Simulation summary

triclinic In<sub>2</sub>Hf<sub>2</sub>(Se<sub>2</sub>)(P<sub>2</sub>Se<sub>6</sub>)Se<sub>4</sub> (P-1, triclinic) by r²SCAN+rVV10 -> volume 26.1 Å³/atom
Cr3C2 (Pnma) by r2SCAN -> volume 8.9 Å³/atom; vs observed: volume = 8.98 Å³/atom (diffraction)
LaTcO2N (Pnma) by HSE06 -> volume 12.4 Å³/atom
monoclinic TaCo<sub>4</sub>Ge<sub>4</sub> (P2<sub>1</sub>, monoclinic) by r2SCAN -> volume 13.9 Å³/atom
rhombohedral In<sub>27</sub>As<sub>24</sub>S<sub>4</sub> (R3, rhombohedral) by r²SCAN+rVV10 -> volume 28.2 Å³/atom
GaRuO4 (P-421m) by SCAN -> volume 10.3 Å³/atom
triclinic Zn<sub>3</sub>MnVN<sub>4</sub> (P1, triclinic) by r2SCAN -> volume 11.5 Å³/atom
HgGa2S2 (P-3m1) by r²SCAN+rVV10 -> volume 22.9 Å³/atom
Mn2Ir3B2 (Cmmm) by r2SCAN -> volume 12.1 Å³/atom
MgGa2GeN4 (R3m) by r2SCAN -> volume 11.7 Å³/atom
tetragonal MgScSbO<sub>5</sub> (P4<sub>2</sub>/mmc, tetragonal) by r²SCAN+rVV10 -> volume 11.9 Å³/atom
BiSnGeO5 (P4/mmm) by r²SCAN+rVV10 -> volume 14.7 Å³/atom